cubic CsFeO₂ by r2SCAN+U fit to orders, Monte Carlo → Néel temperature by the fit to orders 946 K
Gd₂HgSe₄ [I-42d], transition: Néel by r2SCAN fit to orders, Monte Carlo → Néel temperature by the fit to orders 2 K
RbCoO₂ [I-42d], transition: Néel by r2SCAN+U fit to orders, Monte Carlo → Néel temperature by the fit to orders 664 K
Ca₄FeO₅ [R-3m], transition: Néel by r2SCAN+U+rVV10 fit to orders, Monte Carlo → Néel temperature by the fit to orders 47 K
CsMoCl4 [P4/mmm], transition: Néel by r2SCAN+U+rVV10 fit to orders, Monte Carlo → Néel temperature by the fit to orders 169 K
β-NaFeO₂, transition: Néel by r2SCAN+rVV10 fit to orders, Monte Carlo → Néel temperature by the fit to orders 1040 K; vs measured: Néel temperature 723 K (β, weak ferromagnetism sets in at same temperature)
cubic MnZrF₆ [Fm-3m] by r2SCAN+U fit to orders, Monte Carlo → Néel temperature by the fit to orders 2 K
CsCoO₂ [I4₁22] by r2SCAN+U fit to orders, Monte Carlo → Néel temperature by the fit to orders 772 K; vs measured: CsCoO2 (Cmce): Néel temperature 423.7 K (by muon-spin relaxation)
PbNi₂F₆ [Fm-3m] by r2SCAN+U fit to orders, Monte Carlo → Néel temperature by the fit to orders 218 K
Fe2S3 [R-3c], transition: Néel by r2SCAN fit to orders, Monte Carlo → Néel temperature by the fit to orders 1319 K
LiMnSbO4 [P4/nmm], transition: Néel by r2SCAN+U fit to orders, Monte Carlo → Néel temperature by the fit to orders 89 K
Tl₂MnCl₅ [P4/mmm] by r2SCAN+U fit to orders, Monte Carlo → Néel temperature by the fit to orders 71 K
Tl₃Fe₂Cl₉ [P-3m1], transition: Néel by r2SCAN+U+rVV10 fit to orders, Monte Carlo → Néel temperature by the fit to orders 139 K
Rb₂NiMnCl₆ [P4/mmm] by r2SCAN+U+rVV10 fit to orders, Monte Carlo → Néel temperature by the fit to orders 233 K
MgNiO₂ [P4/mmm], transition: Néel by r2SCAN+U fit to orders, Monte Carlo → Néel temperature by the fit to orders 348 K
MnPdF₄ [Pmn2₁] by r2SCAN+U fit to orders, Monte Carlo → Néel temperature by the fit to orders 215 K
MnFeF₆ [P2/c], transition: Néel by r2SCAN+U fit to orders, Monte Carlo → Néel temperature by the fit to orders 215 K
SrRu₂O₆ [P-31m], transition: Néel by r2SCAN fit to orders, Monte Carlo → Néel temperature by the fit to orders 386 K; vs measured: Néel temperature 565 K (by neutron diffraction and magnetisation, on a powder)
KMn4AsSe3 [Amm2], transition: Néel by r2SCAN+rVV10 fit to orders, Monte Carlo → Néel temperature by the fit to orders 481 K